DFT results

[PBEsol] orthorhombic Cd₂Ag₃ in Immm, uniaxial [001] strain of -3%: cell volume per atom = 17.6 A^3/atom
[Stillinger-Weber (force field)] trigonal Cd₃Hg₃Se₅Te in P3m1, -1.5% equibiaxial strain in (10-10): lowest optical phonon frequency at Γ (imaginary shown as negative) = 24.80 cm-1
[r2SCAN+SOC] Cd2Zn2STe2Se in Pm: E_f = -0.65 eV atom⁻¹
[PBEsol] triclinic Zn₆Se₂TeS₃ in P1: calculated density = 4.970 g/cm³, average nearest-neighbour interatomic distance = 2.364 angstrom, lattice parameter a = 6.810 angstrom, b = 6.816 angstrom, c = 6.819 angstrom, average distance from Te to its 4 nearest neighbors = 2.575 angstrom
[HSE06] trigonal ZrMn₂O₆ in P-31m, at a pressure of 10 GPa (remark: not the ground state; without LO-TO splitting): maximum zone-center phonon frequency (no LO-TO splitting) = 823 cm-1
[r²SCAN] cubic ordered Ga₀.₂₅Al₀.₇₅N in P-43m, +1.5% equibiaxial strain in (111): theoretical Eg = 3.77 eV; vs lab value: Ga0.25Al0.75N (alloy, wurtzite, P63mc): band gap 5.25 eV (film, 300 K, deep-UV photoluminescence)
[PET-OMAD-S+D3(BJ) (machine-learned potential)] CsNaLiP in R3m: lowest optical phonon frequency at Γ (imaginary shown as negative) = 72.04 cm-1
[HSE06] tetragonal La₃CuN in P4/mmm (remark: doubtful: it includes the strain energy of another functional's geometry): E_f = -0.60 eV atom⁻¹